Cd5STe4 (100) (space group Imm2), 6.7 Å thick film
functional: MACE-MPA-0 (machine-learned potential)
specific surface energy: 0.19 J/m2

Au8In3 (space group C2/m), neutral Ne interstitial, 33-atom cell, In-rich
functional: DFT (PBEsol)
formation enthalpy: 3.82 eV

CdSr2O3 (space group Immm)
functional: DFT (PBEsol)
calculated direct band gap: 2.202 eV

MgCN2, (11-20)-cut slab, ~8 Å thick, outermost Mg replaced by Cd
functional: r2SCAN meta-GGA
ionization potential (IP): 5.20 eV

Pt2Si3 (space group P63/mmc), Ge substituting for Pt, 1 in 12
functional: r2SCAN meta-GGA
DOS within ~0.4 eV of EF: 0.258 states/eV per atom

Mg2SrAs2 (10-11) (space group P-3m1), 13.5 Å thick film
functional: DFT (PBEsol)
calculated direct band gap: 1.490 eV

In9Sc2Ca (space group P4/mmm), neutral Ca_Sc, 24 atoms per supercell
functional: DFT (PBEsol)
DOS within ~0.4 eV of EF: 0.462 states/eV per atom

3R-InSe, W_In (site 2 of 2), 1 out of 14
functional: rVV10
length of lattice vector a: 4.124 Å
c-axis lattice parameter: 24.91 Å
mean distance between the dopant and its 4 nearest neighbours: 2.535 Å
relative change in volume per atom: -0.613 %

In3AgP2Te2 (space group P-4m2)
functional: r2SCAN meta-GGA
calculated largest eigenvalue gap in the neighborhood of the Fermi level: 0.305 eV
calculated HOMO-LUMO gap: 0.305 eV

AlTi4N3 (space group P6_3/mmc), Ga_Al, x_Ga = 25%
functional: r2SCAN meta-GGA
length of lattice vector a: 2.985 Å
c-axis lattice parameter: 23.36 Å
mean distance between the dopant and its 12 nearest neighbours: 2.877 Å
relative change in volume per atom: -0.230 %

SnGe8Si3 (space group Cm), neutral Si vacancy (next to 3 Ge and 1 Si), 24-atom cell
functional: r2SCAN meta-GGA
largest displacement of a host atom: 2.092 Å

orthorhombic RuB2 (100), 4.3 Å thick film
functional: WC
calculated band gap Eg: 0.00 eV
measured: bulk RuB2 (Pmmn): band gap 0 eV (a metal, no gap)

PdHf2P2 (space group P6_3/mmc)
functional: r2SCAN meta-GGA
formation energy per atom: -1.13 eV per atom

FeB (space group Pnma)
functional: r2SCAN meta-GGA
DOS within ~0.4 eV of EF: 0.600 states/eV per atom
spin polarization near the Fermi level: -35.46 %
highest spin moment of any atom: 1.895 μB
measured: ordered moment 1.1 μB (for Fe, 4 K, magnetisation)

GdPtSi, (110) film, about 7 Å thick
functional: HSE06 hybrid DFT
DOS within ~0.2 eV of EF: 0.417 states/eV per atom
spin polarization near the Fermi level: 14.79 %
highest spin moment of any atom: 7.150 μB

ZrLa2SrO6 (space group R3)
functional: DFT (PBEsol)
elastic-constant Debye temperature TD: 378.4 K